{"formula": "Rb4Pd3Ni3S8", "sg": "C2", "case": "+2% biaxial strain in the (001) plane", "xc": "GGA-PBE", "calculated smallest direct gap [eV]": 0.957}
{"formula": "orthorhombic MgZnBr4", "sg": "Cmmm", "xc": "GGA-PBE", "formation energy [eV per atom]": -1.17}
{"formula": "WNbCN", "sg": "P-6m2", "xc": "WC", "calculated band gap [eV]": 0.00}
{"formula": "cubic FePd", "sg": "Pm-3m", "observed": "Fe0.5Pd0.5 (alloy, Fm-3m): saturation moment per atom 1.604 μB", "xc": "SCAN", "remark": "not the ground state", "magnetic moment [μB per atom]": 1.75}
{"formula": "rhombohedral Sc2InGaSe6", "sg": "R3", "xc": "r²SCANh", "calculated smallest direct gap [eV]": 1.367}
{"formula": "monoclinic SnSi3O8", "sg": "C2/m", "case": "+0.5% biaxial strain in the (100) plane", "xc": "GLLB-SC", "hole mass (harmonic mean over directions) [m_e]": 1.568}
{"formula": "trigonal InGaSb2", "sg": "P3m1", "xc": "LDA", "formation energy [eV per atom]": -0.10}
{"formula": "tetragonal Cu2CoSiTe4", "sg": "I-42m", "xc": "GGA-PBE", "remark": "not the ground state", "density of states within about 0.2 eV of the Fermi level [states/eV per atom]": 0.552, "spin polarisation near the Fermi level [%]": -40.38, "largest spin moment on one atom [μB]": 1.840}
{"formula": "CeNiSi2", "sg": "Cmcm", "case": "-2% biaxial strain in the (001) plane", "xc": "GGA-PBE", "density of states within about 0.2 eV of the Fermi level [states/eV per atom]": 1.087, "energy relative to the unstrained cell [meV/atom]": 10.79, "mean in-plane stress, positive in tension [GPa]": -5.282}
{"formula": "rhombohedral TlBiSe2", "sg": "R-3m", "case": "at 6 GPa", "xc": "LAK", "volume [Å³ per atom]": 28.7}
{"formula": "monoclinic PtPdNi2Ge4", "sg": "Pm", "case": "+1% biaxial strain in the (001) plane", "xc": "r²SCAN", "calculated band gap [eV]": 0.00}
{"formula": "filled skutterudite CaFe4Sb12", "xc": "RPBE", "magnetic moment [μB per atom]": 0.11}